Calculated properties

Ba2LaRuO6 (No. 225) by r2SCAN+D3(BJ)-ATM (remark: not the ground state) → largest atomic spin magnetic moment 1.816 μ_B [lab value: Ba2LaRuO6 (P-1): ordered moment 1.96 μB (powder, for Ru, neutron diffraction)]
tantalum aluminum nitride TaAlN$_{2}$ (P3m1) by DFT-PBEsol → softest optical mode frequency at q = 0 (negative if unstable) 151.2 cm^-1
manganese gallium germanide MnGaGe (P4/nmm), substitutional Pt impurity at the Ga site, 1 in 8 by BLYP → D(E) averaged from about 0.4 eV below to about 0.4 eV above E$_{F}$ 0.515 states/eV per atom, near-E$_{F}$ spin polarization -20.26 %, net spin magnetization integrated over the cell 15.27 μ_B, largest atomic spin magnetic moment 1.978 μ_B
cesium molybdenum sulfide CsMo$_{3}$S$_{3}$ (P6$_{3}$/m), (0001) surface plane, 6.6 Å film by DFT-PBEsol → surface energy γ 0.99 J/m²
calcium platinum lead oxide CaPtPb$_{2}$O$_{6}$ (Cmmm), neutral H interstitial, 30-atom cell, from the pure elements by r2SCAN+SOC (remark: doubtful: it includes the strain energy of another functional's geometry) → defect formation energy -0.40 eV
ordered In$_{0.5}$Ga$_{0.5}$P$_{0.25}$As$_{0.75}$ (P$\bar{4}$m2), substitutional Cd impurity at the Ga site, 1 in 8 by hybrid DFT (HSE06) → calculated largest spacing between adjacent energy levels near the Fermi level 0.742 eV, calculated occupied-unoccupied gap 0.000 eV
BaCa$_{3}$OSb$_{2}$ (I4mm) by DFT (r2SCAN) → ΔE$_{f}$ -1.87 eV per atom
CaPdPtGe2 (P4/nmm), (100) surface, 4.3 Å film by PBEsol+DMFT → calculated band gap E$_{g}$ 0.00 eV
NiRhF6 (R-3), O substituting for F, 4.17% O by hybrid DFT (HSE06) (remark: doubtful: two programs disagree under PBEsol) → net spin magnetization integrated over the cell 11 μ_B
La-Au-Cu compound La$_{2}$AuCu$_{2}$ (P4/mbm) by DFT (r2SCAN) → D(E) averaged from about 0.4 eV below to about 0.4 eV above E$_{F}$ 0.732 states/eV per atom
BaZrWN4 (P21/m) by DFT-PBEsol → softest optical mode frequency at q = 0 (negative if unstable) -101.1 cm^-1
Zr-Cu-Al compound ZrCuAl$_{2}$ (P4/mmm), substitutional Ga impurity at the Al site, 1 in 16 by hybrid DFT (HSE06) → D(E) averaged from about 0.4 eV below to about 0.4 eV above E$_{F}$ 0.300 states/eV per atom